Experiment gives AgBi2S3Cl (P21/m) a volume of 23.39 Å³/atom (diffraction). According to r2SCAN, AgBi2S3Cl (P21/m) has a volume of 23.6 Å^3/atom.

Experimentally, Na3Bi (P63/mmc) has a band gap of 0.36 eV (film, 1 layer, 5 K, scanning tunnelling spectroscopy). At the HSE06 level, hexagonal Na3Bi (P63/mmc) shows a theoretical minimum direct energy gap of 0.25 eV.

At the r2SCAN level, HfPdGa (No. 62) shows a theoretical electronic band gap of 0.00 eV.

According to r²SCAN+rVV10, LiMn2Br2Cl4 (No. 1) has a magnetic moment of 1.00 μ_B/atom.

According to r2SCAN, La2IrSi (No. 26) has a volume of 25.1 Å^3/atom.

According to HSE06, NbNCl2 (No. 11) has a theoretical minimum direct energy gap of 3.20 eV.

At the r²SCAN+U level, CsCoO2 (No. 33) shows a volume of 18.1 Å^3/atom.

According to r2SCAN, Cs2MnS4 (Iba2) has a largest local moment of 4.21 Bohr magnetons, a magnetic polarization J of 0.00 T and a ferromagnetic stabilization energy relative to the lowest competing magnetic order of -23 meV per magnetic atom.

At the r2SCAN level, Ti3FeOs4 (Im-3m) shows a volume of 14.2 Å^3/atom.

At the r²SCAN+rVV10 level, Ni3InN (Pm-3m) shows a magnetic moment of 0.00 μ_B/atom.

At the r2SCAN level, TcP (No. 62) shows a magnetic moment of 0.00 μ_B/atom.

According to HSE06, PbThO3 (Pm-3m) has a theoretical minimum direct energy gap of 1.97 eV.

According to HSE06, NaAlSi (No. 216) has a theoretical minimum direct energy gap of 1.85 eV.

At the r²SCAN+rVV10 level, K3NbTe2S2 (No. 42) shows a magnetic moment of 0.00 μ_B/atom.

At the LDA level, LiCa2Zn (No. 225) shows a volume of 24.3 Å^3/atom.

According to r2SCAN, TaReSi (No. 189) has a bulk modulus K of 276 GPa.